Mn$_2$FeGa$_7$N$_{10}$ (space group P$\bar{4}$m2) was studied in DFT (r2SCAN), where its energy of formation equals -0.54 eV/atom. Li$_2$CdGe (space group P$\bar{3}$m1) was studied in DFT (r2SCAN), where its net moment equals 0.00 μB/atom. Experiment gives Cu3Mo2O9 (Pna21) a volume of 13.74 Å³/atom (diffraction). Within r2SCAN+U+rVV10, Cu$_3$Mo$_2$O$_9$ (space group P$\bar{1}$) is found to have a volume of 12.9 Å³/atom. Within DFT (PBEsol), Ca$_7$Ni$_{20}$H$_{23}$ (space group I4/mmm) is found to have an energy of formation of -0.35 eV/atom. Within DFT (r2SCAN), NbVSe$_8$ (space group P422) is found to have a density of 5.77 g/cm³, an energy above competing phases of 76 meV/atom, a cohesive energy of 3.65 eV/atom and a states at Fermi level of 0.20 per eV per atom. Within DFT (r2SCAN), MgVBe$_2$ (space group P2/m) is found to have a largest atomic moment of 1.61 μB, a magnetisation of 0.00 T and a size of the spin polarisation at Fermi level of 0.00 %. Within DFT (r2SCAN), Co$_4$Sn$_5$ (space group P$\bar{1}$) (remark: the magnetic order is undecided) is found to have a largest atomic moment of 1.94 μB, a magnetisation of 0.37 T, a size of the spin polarisation at Fermi level of 49 % and a lead of parallel spins over the best other order of 0.0 meV per magnetic atom. Within r2SCAN+U, Li$_2$V$_3$O$_5$ (space group P4$_1$) is found to have a volume of 9.0 Å³/atom. Zr$_3$O$_7$ (space group P$\bar{1}$) was studied in r2SCAN+rVV10, where its energy of formation equals -3.38 eV/atom. Within r2SCAN+U, LiMg8Mn2ScV3O15 (space group Cm) is found to have a largest atomic moment of 4.14 μB and a lead of parallel spins over the best other order of -130 meV per magnetic atom. NiTaO$_4$ (space group I4$_1$md) was studied in r2SCAN+U, where its density equals 7.83 g/cm³ and its energy above competing phases equals 90 meV/atom. Within DFT (r2SCAN), the (010) surface of Ni12Ga7GeAs4 (space group Pm) (no spin) is found to have a surface energy of 1.47 J/m2. Within r2SCAN+rVV10, C$_{19}$N (space group P$\bar{1}$) is found to have a density of 2.33 g/cm³, an energy above competing phases of 43 meV/atom and a cohesive energy of 7.52 eV/atom. Mo$_2$CrB$_2$ (space group P4/mbm) was studied in DFT (r2SCAN), where its bulk modulus equals 283 GPa. Rb3Y2(AsO4)3 (space group R-3c) was studied in DFT (r2SCAN), where its shear modulus equals 36 GPa and its Young's modulus equals 92 GPa. CdCr$_2$SeS$_3$ (space group Imm2) was studied in DFT (r2SCAN), where its net moment equals 0.86 μB/atom. Ge2S4F (space group C2/c) was studied in r2SCAN+rVV10, where its calculated least direct gap equals 2.88 eV. Ta$_3$Sn (space group Pm$\bar{3}$n) was studied in DFT (r2SCAN), where its net moment equals 0.00 μB/atom. Mo$_8$O$_{21}$ (space group C2) was studied in r2SCAN+U, where its energy of formation equals -1.88 eV/atom. Within r2SCAN+U, Cu$_8$Fe$_4$Sc$_4$Sn$_2$O$_{21}$ (space group P1) is found to have a density of 5.23 g/cm³ and an energy above competing phases of 55 meV/atom. Within DFT (r2SCAN), CaNiSnN$_2$ (space group P2$_1$/m) is found to have a volume of 15.7 Å³/atom. BaNi$_3$Se$_4$ (space group Pc) was studied in DFT (r2SCAN), where its energy of formation equals -0.81 eV/atom. Within DFT (r2SCAN), tetragonal CuMgO2 (space group I41/amd, No. 141) is found to have a shear modulus of 88 GPa and a Young's modulus of 221 GPa. YAu3O6 (space group R-3) was studied in DFT (r2SCAN), where its density equals 9.99 g/cm³, its energy above competing phases equals 75 meV/atom and its cohesive energy equals 4.18 eV/atom. Within DFT (r2SCAN), TaNb2O5 (space group Pm-3n) is found to have an energy of formation of -2.64 eV/atom. B1 RbF was studied in the RPA on two polymorphs, where its correction by the RPA to the energy above the start equals 0.0 meV per atom and its energy above the start by the RPA equals 0.0 meV per atom. Within r2SCAN+U, Cu$_2$Mg$_3$MnV$_4$O$_{16}$ (space group C2/m) is found to have a volume of 11.1 Å³/atom. Sc$_2$MoO$_6$ (space group Pbca) was studied in DFT (r2SCAN), where its density equals 4.61 g/cm³, its energy above competing phases equals 13 meV/atom and its cohesive energy equals 6.51 eV/atom. Within r2SCAN+U, Mg$_2$Cd$_5$FeSn$_4$O$_{16}$ (space group P1) is found to have an energy of formation of -1.88 eV/atom. Within r2SCAN+U, a (121) slab of weberite-type Ag$_2$NiCrF$_7$ (space group Imma) is found to have a surface energy of 0.75 J/m2. Within DFT (r2SCAN), NaCr$_4$N$_4$ (space group I4/m) is found to have a bulk modulus of 116 GPa. BeNiHfS$_4$ (space group I4/mcm) was studied in r2SCAN+rVV10, where its density equals 5.45 g/cm³, its energy above competing phases equals 281 meV/atom and its cohesive energy equals 4.96 eV/atom.